graphite (C) [P63/mmc] | r2SCAN+rVV10 | magnetic moment per atom: 0.00 Bohr magnetons per atom
pyrochlore Lu2O7Rh2 | DFT-r2SCAN | density: 8.83 g/cc | energy above the lowest-energy combination of other phases: -14 meV atom⁻¹ | crystal binding energy relative to isolated atoms: 5.87 eV/atom | D(EF): 0.25 per eV per atom
Ti4Zn2Zr [I4/mmm] | DFT-r2SCAN | magnetic moment per atom: 0.00 Bohr magnetons per atom
SrLa3Fe4O12 [Pm] | r2SCAN+U | maximum atomic magnetic moment μ_max: 3.81 μ_B | μ_0M_s: 0.00 T | absolute DOS spin polarization at EF: 0.0 % | lowest energy among non-FM spin configurations, referenced to FM: -80 meV per magnetic atom
Cu3Nb2O8 [P-1] | DFT-r2SCAN | maximum atomic magnetic moment μ_max: 0.66 μ_B | μ_0M_s: 0.00 T | lowest energy among non-FM spin configurations, referenced to FM: -11 meV per magnetic atom [expt.: ordered moment 0.69 μB (triclinic, polar helicoidal magnetic phase, powder, for Cu, 1.6 K)]
BrCl6Ga2Li [Cc] | r2SCAN+rVV10 | formation energy per atom: -1.46 eV/atom
Fr2CsTe2 [R-3m] | r2SCAN+rVV10 | average volume per atom: 51.9 Å³ per atom
Cu3Li3Mn2O10 [C2/m] | r2SCAN+U | average volume per atom: 9.6 Å³ per atom
F4H2Mn [I4/mcm] | r2SCAN+U+rVV10 | average volume per atom: 9.1 Å³ per atom
BrCs4IPd [I212121] | r2SCAN+rVV10 | magnetic moment per atom: 0.00 Bohr magnetons per atom
CaO6 [Fddd] | DFT-r2SCAN | average volume per atom: 15.3 Å³ per atom
CoFe3Li4O8 [Pm] | r2SCAN+U | formation energy per atom: -1.84 eV/atom
LuBiTe3 [R3m] | DFT-HSE06 | computed min. direct gap: 1.42 eV
GaMn2 [P6/mmm] | DFT-PBE | density: 7.58 g/cc | energy above the lowest-energy combination of other phases: 86 meV atom⁻¹ | crystal binding energy relative to isolated atoms: 3.48 eV/atom | D(EF): 0.67 per eV per atom
Mn2Na3O5 [P-1] | r2SCAN+U | density: 4.13 g/cc
HgO4Si2 [P6/mmm] | r2SCAN+rVV10 | computed Eg: 3.69 eV
Ag2NaS3Sb [Cc] | r2SCAN+rVV10 | formation energy per atom: -0.42 eV/atom
Cl2HSc [P63/mmc] | r2SCAN+rVV10 | density: 2.90 g/cc | energy above the lowest-energy combination of other phases: -7 meV atom⁻¹ | crystal binding energy relative to isolated atoms: 4.20 eV/atom
BBeLi [P21/m] | DFT-PBE | G-modulus: 60 GPa | Young modulus: 133 GPa
MnNi2S2 [P-3m1] | r2SCAN+rVV10 | average volume per atom: 13.8 Å³ per atom
AuKTe4 [P2/c] | r2SCAN+rVV10 | bulk modulus B: 18 GPa
CsFrSe2 [R3m] | DFT-r2SCAN | magnetic moment per atom: 0.00 Bohr magnetons per atom
BiIO2Sr [C2/m] | r2SCAN+rVV10 | average volume per atom: 22.8 Å³ per atom [expt.: BiIO2Sr (Cmcm): volume 22.80 Å³/atom (diffraction)]
CuLa2NiZn4 [Amm2] | DFT-PBE | formation energy per atom: -0.35 eV/atom
Ba2MoO6Y [I4/mmm] | r2SCAN+U | formation energy per atom: -3.09 eV/atom
L21 GeRu2V | DFT-PBE | density: 9.89 g/cc | energy above the lowest-energy combination of other phases: -77 meV atom⁻¹ | crystal binding energy relative to isolated atoms: 6.00 eV/atom | D(EF): 0.71 per eV per atom
Zr3As [I-4] | DFT-r2SCAN | magnetic moment per atom: 0.00 Bohr magnetons per atom
Al2O6Te [P-31m] | DFT-r2SCAN | bulk modulus B: 249 GPa
ordered Rb0.5Na0.5CuO2 [P21/m] | r2SCAN+rVV10 | density: 3.93 g/cc | energy above the lowest-energy combination of other phases: 49 meV atom⁻¹ | crystal binding energy relative to isolated atoms: 3.83 eV/atom
Br5SrTl3 [P212121] | r2SCAN+rVV10 | density: 6.23 g/cc | energy above the lowest-energy combination of other phases: 7 meV atom⁻¹ | crystal binding energy relative to isolated atoms: 3.27 eV/atom
KPrTe2 [R-3m] | DFT-PBE | formation energy per atom: -1.42 eV/atom
Cr2LiO5 [C2/c] | r2SCAN+U | average volume per atom: 11.4 Å³ per atom